{"formula": "V3GaO8", "sg": "Cm", "xc": "HSE", "remark": "doubtful", "calculated largest gap near EF [eV]": 0.811}
{"formula": "Sr2YSbO6", "sg": "R-3", "xc": "GGA-PBEsol", "calculated largest gap near EF [eV]": 3.953, "calculated HOMO-LUMO gap [eV]": 3.953}
{"formula": "InGa2AlP4", "sg": "Pmm2", "case": "Pb substituting for In, 1 in 4", "xc": "LDA", "calculated largest gap near EF [eV]": 0.659, "calculated HOMO-LUMO gap [eV]": 0.000}
{"formula": "benitoite-type BaSi4O9", "xc": "mTASK", "calculated largest gap near EF [eV]": 7.617, "calculated HOMO-LUMO gap [eV]": 7.617}
{"formula": "Mg2ZrO4", "sg": "C2/m", "case": "neutral Zr vacancy, 42-atom cell", "xc": "HSE", "calculated largest gap near EF [eV]": 2.986, "calculated HOMO-LUMO gap [eV]": 0.983, "M_tot per cell [Bohr magnetons]": 4, "maximum local spin moment [Bohr magnetons]": 0.795}
{"formula": "GeBi4STe6", "sg": "P-3m1", "case": "Br_Te (site 3 of 3), 1 of 18 replaced", "xc": "SCAN", "calculated largest gap near EF [eV]": 0.484, "calculated HOMO-LUMO gap [eV]": 0.000}
{"formula": "perovskite YTiO3", "sg": "Pnma", "measured": "band gap 1.0 eV (orthorhombic perovskite, Mott gap), ordered moment 0.77 μB (powder, for Ti, low temperature, neutron diffraction)", "xc": "HSE", "calculated largest gap near EF [eV]": 2.862, "calculated HOMO-LUMO gap [eV]": 2.102, "maximum local spin moment [Bohr magnetons]": 0.733}
{"formula": "ThOHCl", "sg": "R-3m", "xc": "HSE06+D3(BJ)", "calculated largest gap near EF [eV]": 5.251, "calculated HOMO-LUMO gap [eV]": 5.251}
{"formula": "indium gallium aluminum arsenide (InGa3Al3As7)", "sg": "Cm", "case": "neutral V_As (site 3 of 7), simulation box of 42 atoms", "xc": "LAK", "calculated largest gap near EF [eV]": 0.246, "calculated HOMO-LUMO gap [eV]": 0.000}
{"formula": "rhombohedral Ba2BiTaO6", "case": "As_Ta, 1 of 4 replaced", "measured": "Ba2BiTaO6 (R-3): band gap 3.2 eV (film, 40 nm, optical absorption)", "xc": "GGA-PBEsol", "calculated largest gap near EF [eV]": 0.633, "calculated HOMO-LUMO gap [eV]": 0.633}
{"formula": "scandium indium aluminum nitride (Sc4InAlN6)", "sg": "Pmm2", "case": "neutral V_N (site 2 of 6), simulation box of 48 atoms", "xc": "r²SCAN", "calculated largest gap near EF [eV]": 0.785, "calculated HOMO-LUMO gap [eV]": 0.000}
{"formula": "beta-Sr2SiO4", "sg": "P21/c", "case": "Pd_Si, 1 of 4 replaced", "xc": "HSE", "calculated largest gap near EF [eV]": 2.325, "calculated HOMO-LUMO gap [eV]": 2.325}
{"formula": "BiTaO4", "sg": "Pnc2", "case": "Sb substituting for Bi, 1 in 4", "measured": "undoped BiTaO4 (P-1): band gap 3.06 eV (powder, UV-vis diffuse reflectance)", "xc": "GW (G0W0@r²SCAN)", "calculated largest gap near EF [eV]": 4.200, "calculated HOMO-LUMO gap [eV]": 4.200}
{"formula": "tantalum tungsten molybdenum oxide (Ta2WMoO11)", "sg": "R3m", "case": "Zr_Ta (site 2 of 2), 1 of 4 replaced", "xc": "DSH", "calculated largest gap near EF [eV]": 2.310, "M_tot per cell [Bohr magnetons]": 1, "maximum local spin moment [Bohr magnetons]": 0.376}
{"formula": "barium bismuth aluminum oxide (BaBi2Al2O7)", "sg": "R32", "case": "Cd_Al, Cd doping level: 25%", "xc": "HSE", "calculated largest gap near EF [eV]": 2.033, "calculated HOMO-LUMO gap [eV]": 1.653, "M_tot per cell [Bohr magnetons]": 1, "maximum local spin moment [Bohr magnetons]": 0.370}
{"formula": "ordered WSe1.5Te0.5", "sg": "P-6m2", "xc": "vdW-DF2", "calculated largest gap near EF [eV]": 0.781, "calculated HOMO-LUMO gap [eV]": 0.781}
{"formula": "alpha-Mg2C3", "case": "Re_Mg, Re doping level: 6.25%", "xc": "HSE", "calculated largest gap near EF [eV]": 0.734, "calculated HOMO-LUMO gap [eV]": 0.734, "M_tot per cell [Bohr magnetons]": 1, "maximum local spin moment [Bohr magnetons]": 0.404}
{"formula": "Ni2SiO4 spinel", "case": "Be_Ni, Be doping level: 25%", "xc": "SCAN0", "calculated largest gap near EF [eV]": 6.410, "calculated HOMO-LUMO gap [eV]": 6.410, "M_tot per cell [Bohr magnetons]": 6, "maximum local spin moment [Bohr magnetons]": 1.761}
{"formula": "GaGeO3", "sg": "P-31m", "case": "Al_Ga, 1 of 6 replaced", "xc": "HSE", "calculated largest gap near EF [eV]": 4.129, "calculated HOMO-LUMO gap [eV]": 4.129}
{"formula": "ZrFe2Si", "sg": "Fm-3m", "xc": "LDA", "calculated largest gap near EF [eV]": 0.229, "calculated HOMO-LUMO gap [eV]": 0.229}
{"formula": "mercury zinc telluride (HgZn2Te3)", "sg": "Cm", "case": "Bi_Te (site 1 of 6), 1 of 18 replaced", "xc": "r²SCAN", "calculated largest gap near EF [eV]": 0.580, "calculated HOMO-LUMO gap [eV]": 0.000}
{"formula": "Al6AsSb5", "sg": "Pmm2", "case": "Mg_Al (site 2 of 4), 1 of 24 replaced", "xc": "SCAN+rVV10", "calculated largest gap near EF [eV]": 0.931, "calculated HOMO-LUMO gap [eV]": 0.000}
{"formula": "Al6As5Sb", "sg": "P3m1", "xc": "AM05", "calculated largest gap near EF [eV]": 0.544, "calculated HOMO-LUMO gap [eV]": 0.544}
{"formula": "GaN", "sg": "P42/mnm", "case": "In substituting for Ga, 1 in 16", "measured": "undoped GaN (wurtzite, P63mc): band gap 3.4 eV (optical)", "xc": "TASK", "calculated largest gap near EF [eV]": 2.826, "calculated HOMO-LUMO gap [eV]": 2.826}
{"formula": "ilmenite-type MgSiO3", "case": "Mn_Si, 1 of 8 replaced", "measured": "undoped MgSiO3 (enstatite, Pbca): band gap 8.8 eV (300 K, normal-incidence specular reflectance)", "xc": "HSE", "calculated largest gap near EF [eV]": 4.730, "calculated HOMO-LUMO gap [eV]": 4.730, "M_tot per cell [Bohr magnetons]": 3, "maximum local spin moment [Bohr magnetons]": 2.731}
{"formula": "Zn6S4SeTe", "sg": "Cm", "case": "neutral V_S (site 3 of 4), simulation box of 36 atoms", "xc": "r²SCAN", "calculated largest gap near EF [eV]": 1.364, "calculated HOMO-LUMO gap [eV]": 1.364}
{"formula": "InGaBAs3", "sg": "Imm2", "case": "Sn substituting for In, 1 in 5", "xc": "HSE", "calculated largest gap near EF [eV]": 0.575, "calculated HOMO-LUMO gap [eV]": 0.000}
{"formula": "SrSn2Te3", "sg": "C2/m", "case": "Sb substituting for Te (site 1 of 2), 1 in 15", "xc": "GGA-PBEsol", "calculated largest gap near EF [eV]": 0.467, "calculated HOMO-LUMO gap [eV]": 0.000}
{"formula": "calcium tin bromide (CaSnBr4)", "sg": "C2/m", "case": "neutral O_i, simulation box of 36 atoms", "xc": "r²SCAN+rVV10", "calculated largest gap near EF [eV]": 1.998, "calculated HOMO-LUMO gap [eV]": 1.998}
{"formula": "GeSb4STe6", "sg": "P-3m1", "xc": "HSE", "calculated largest gap near EF [eV]": 0.417, "calculated HOMO-LUMO gap [eV]": 0.417}
{"formula": "NaLi2InF6", "sg": "R3", "case": "neutral Li-on-Na antisite, 40-atom cell", "xc": "evGW0@PBEsol", "calculated largest gap near EF [eV]": 9.899, "calculated HOMO-LUMO gap [eV]": 9.899}
{"formula": "cubic Hf3N4", "sg": "I-43d", "case": "Bi_Hf, 1 of 12 replaced", "measured": "undoped Hf3N4 (cubic Th3P4 type, I-43d): band gap 1.8 eV (nearly direct; spectroscopy combined with theory, soft X-ray spectroscopy)", "xc": "r²SCAN+rVV10", "calculated largest gap near EF [eV]": 0.513, "calculated HOMO-LUMO gap [eV]": 0.000}